formula & symmetry & case & theory & remark & result & experiment \\
\hline
TaWMo & I4mm & - & PBE & - & near-Fermi-level density of states (DOS, window half-width ≈ 0.2 eV) 0.373 states/eV per atom; average electron speed at the Fermi level 8.325 10⁵ m/s & - \\
Pd$_{2}$Ni$_{2}$SiGe$_{3}$ & Pm & +3.6% equibiaxial strain in (001) & PBE & - & near-Fermi-level density of states (DOS, window half-width ≈ 0.2 eV) 0.299 states/eV per atom; strain energy per atom 18.16 meV per atom; average of the two in-plane principal stresses (tension taken as positive) 5.104 GPa & - \\
PbSiGe$_{6}$ & Amm2 & under uniaxial strain of +1.6% in the [010] direction, other dimensions fixed & PBE & doubtful: the k-mesh, or the interpolation on it, may be too coarse & near-Fermi-level density of states (DOS, window half-width ≈ 0.2 eV) 0.098 states/eV per atom & - \\
CuFe & P$\bar{6}$m2 & cell parameters taken from NiFe & PBE & - & near-Fermi-level density of states (DOS, window half-width ≈ 0.2 eV) 0.812 states/eV per atom; average electron speed at the Fermi level 3.623 10⁵ m/s; spin polarization near the Fermi level -33.01 %; max. atomic spin moment m$_{s}$ 2.187 Bohr magnetons & unstrained Fe0.5Cu0.5 (alloy, Fm-3m): ordered moment 2.35 μB (for Fe, low-temperature saturation magnetization) \\
ZrMoN$_{2}$ & P$\bar{3}$m1 & cell parameters taken from NbMoN$_{2}$ & PBEsol & - & near-Fermi-level density of states (DOS, window half-width ≈ 0.2 eV) 0.281 states/eV per atom & - \\
MnSn & P213 & - & LDA & - & near-Fermi-level density of states (DOS, window half-width ≈ 0.2 eV) 0.626 states/eV per atom; spin polarization near the Fermi level -26.50 %; max. atomic spin moment m$_{s}$ 2.744 Bohr magnetons & - \\
ZrTaMo$_{2}$Si$_{4}$ & Pmm2 & - & r2SCAN & - & near-Fermi-level density of states (DOS, window half-width ≈ 0.2 eV) 0.526 states/eV per atom & - \\
rutile PdF$_{2}$ & - & - & r2SCAN+rVV10 & - & near-Fermi-level density of states (DOS, window half-width ≈ 0.2 eV) 0.828 states/eV per atom & - \\
Sr$_{2}$TiNbO$_{6}$ & P4/mmm & at 4 gigapascals & PBE & - & near-Fermi-level density of states (DOS, window half-width ≈ 0.2 eV) 0.196 states/eV per atom & - \\
CsCl-type MgPd & Pm$\bar{3}$m & +3% axial strain in the [001] direction & PBEsol & - & near-Fermi-level density of states (DOS, window half-width ≈ 0.2 eV) 0.391 states/eV per atom; average electron speed at the Fermi level 6.313 10⁵ m/s; σ (uniaxial, tension positive) -1.477 GPa & - \\
NiAsS & Immm & - & PBEsol & - & near-Fermi-level density of states (DOS, window half-width ≈ 0.2 eV) 0.352 states/eV per atom & - \\
SiC & Cm & under uniaxial strain of +1.6% in the [010] direction, other dimensions fixed & LDA & - & near-Fermi-level density of states (DOS, window half-width ≈ 0.2 eV) 0.208 states/eV per atom & - \\